Calculated properties

Cs2Bi2USe6 (C2/m) | r²SCAN+rVV10 | atomic volume: 35.7 Å^3/atom
tetragonal Cs2AgICl6 (I4/mmm) | r²SCAN+rVV10 | atomic volume: 32.6 Å^3/atom
tetragonal Ca3Cr2O7 (I4/mmm) | r²SCAN+U | atomic volume: 11.3 Å^3/atom
BaGa2ZrCl8 (P2/m) | r²SCAN+rVV10 | atomic volume: 29.1 Å^3/atom
monoclinic C10H18O2 (P21) | r²SCAN+rVV10 | atomic volume: 7.7 Å^3/atom
orthorhombic NH4CaBr3 (Pnma) | r²SCAN+rVV10 | atomic volume: 17.9 Å^3/atom
monoclinic K3NdTb2S6 (C2/m) | r²SCAN+rVV10 | atomic volume: 26.2 Å^3/atom
orthorhombic CrIr (Cmmm) | DFT (r2SCAN) | atomic volume: 13.4 Å^3/atom
orthorhombic Zr4AgIn (Cmmm) | DFT (r2SCAN) | atomic volume: 21.8 Å^3/atom
hexagonal Ca6RhTe2 (P-62m) | r²SCAN+rVV10 | atomic volume: 29.6 Å^3/atom
monoclinic CH3N4NaO2 (P21/c) | r²SCAN+rVV10 | atomic volume: 9.7 Å^3/atom [experiment: volume 10.17 Å³/atom (298 K, diffraction)]
tetragonal Y5RhAg4 (P4/mmm) | DFT (r2SCAN) | atomic volume: 23.0 Å^3/atom